When Al$_3$In$_5$PSb$_7$ (space group Pmm2, No. 25) (on the lattice of Ga5Al3PSb7) is calculated with PBEsol, the hole conductivity effective mass (directional harmonic mean) is 0.126 m0. We ran PET-OMAD-S (machine-learned potential) on GaZr$_5$HfSb$_2$ (space group Amm2, No. 38) and found that its cell volume per atom is 21.2 Å3/atom. When AuSi$_4$Sb$_2$ (space group C2/m, No. 12) (-2% biaxial strain in the (001) plane) is calculated with LDA, the calculated VBM–CBM gap is 0.00 eV. When TaLaN$_2$O (space group Fmmm, No. 69) (+1% biaxial strain in the (100) plane) is calculated with HSE06, the cell volume per atom is 13.2 Å3/atom. When Ba3RuSb2O6 (space group P-3m1) is calculated with PBEsol, the near-Fermi-level density of states (DOS, window half-width ≈ 0.4 eV) is 0.412 states/eV per atom. When B$_4$N$_2$AsSb (space group P$\bar{4}$m2, No. 115) is calculated with MS-B86bl, the calculated VBM–CBM gap is 0.00 eV. When C4H5N3O5 (space group P-1) is calculated with PET-OMAD-S+D3(BJ) (machine-learned potential) (remark: without LO-TO splitting), the maximum zone-center phonon frequency (no LO-TO splitting) is 3364 cm-1. We ran LC-ωPBE on RbCrTe2O8 (space group P-3) and found that its maximum spin magnetic moment on a single atom is 2.829 Bohr magnetons. We ran HSE06 on VWTe$_4$ (space group Cm, No. 8) and found that its near-Fermi-level density of states (DOS, window half-width ≈ 0.2 eV) is 0.310 states/eV per atom. When Nb2TaSiGe5 (space group C2) (-2.4% biaxial strain in the (001) plane) is calculated with r2SCAN+SOC, the near-Fermi-level density of states (DOS, window half-width ≈ 0.2 eV) is 0.374 states/eV per atom. Experimentally, HgBr (I4/mmm) has a volume of 30.00 Å³/atom (diffraction). We ran MACE-MPA-0+D3(BJ) (machine-learned potential) on mercury monobromide (HgBr) (space group I4/mmm, No. 139) and found that its cell volume per atom is 31.6 Å3/atom. We ran r2SCAN on SnLa$_4$Se$_3$ (space group I4/mmm, No. 139) (-0.75% uniaxial strain along [110]) and found that its calculated VBM–CBM gap is 0.00 eV.